Benchmark for C40 WAl2

Lattice constant a: calculated: r²SCAN 4.834 Å | measured: 4.742 Å (X-ray diffraction)
Lattice constant c: calculated: r²SCAN 6.756 Å | measured: 6.606 Å (X-ray diffraction)